compound	space group	system	measured	theory	remark	result
InSbSeTe2	R3m	-	-	r2SCAN+D3(BJ)	doubtful: the gap is so narrow that the bands may be inverted	average electron effective mass 0.17 m₀
orthorhombic GeSi11	#25	-	-	GGA-PBE	-	theoretical largest energy gap near the Fermi level 0.610 eV; theoretical occupied-unoccupied gap 0.610 eV
triclinic GeSiSO3	#1	-	-	r²SCAN	doubtful	orientationally averaged effective hole mass (harmonic average) 3.241 m₀
monoclinic hafnium dioxide	-	-	band gap 5.7 eV (monoclinic)	HSE	-	theoretical largest energy gap near the Fermi level 5.562 eV; theoretical occupied-unoccupied gap 5.562 eV
MgAl5	P2/m	-	-	LDA	-	theoretical band gap Eg 0.00 eV
hexagonal close-packed nickel(10-10)	-	4.3-Å-thick slab	Ni (Fm-3m): mean surface energy 1.86 J/m² (in ultra high vacuum or helium)	GGA-PBE	-	surface energy per unit area 1.95 J/m2
GaGeTe (gallium germanium telluride)	-	neutral gallium vacancy in a sheet, pure-element reservoirs, 24-atom supercell	-	PET-OMat-S (machine-learned potential)	-	energy of formation 1.86 eV
kotoite-type Mg3B2O6	-	copper on the magnesium site (site 2 of 2), 1-in-12 replacement	-	PET-OMat-S (machine-learned potential)	-	substitution energy E_sub 5.00 eV
PtCoOSe	R3m	(11-20) surface, 9.2 Å film	-	GGA-PBEsol	-	D(E) averaged from about 0.2 eV below to about 0.2 eV above EF 0.803 states/eV per atom
monoclinic In2GaAl2As5 (indium gallium aluminum arsenide)	#8	-	-	GGA-PBEsol	-	minimum distance between any two atoms 2.443 angstrom
hexagonal Zn3SSe2(10-10)	#186	3.4-Å-thick slab	-	RPBE	-	theoretical band gap Eg 2.51 eV
trigonal LiSbTe2	#164	-	-	HSE06@PBE	-	theoretical largest energy gap near the Fermi level 0.968 eV; theoretical occupied-unoccupied gap 0.968 eV
cubic Ru (elemental ruthenium)	#225	neutral nitrogen interstitial, pure-element reservoirs, 27-atom supercell	-	PET-OMat-S (machine-learned potential)	-	energy of formation 0.52 eV
trigonal Zr2Hf3S3Se7	#156	neutral selenium vacancy (site 2 of 7), pure-element reservoirs, 45-atom supercell	-	r2SCAN+D3(BJ)	-	energy of formation 3.56 eV
MnBi2Te4	R-3m	sheet, 1 layer	MnBi2Te4 (R-3m): band gap 0.06 eV (film, 2 layers, 7 eV laser ARPES)	LDA	-	theoretical band gap Eg 0.60 eV
orthorhombic W2MoSi6 (tungsten molybdenum silicide)	#69	-	-	GGA-PBE	-	formation enthalpy -0.39 eV per atom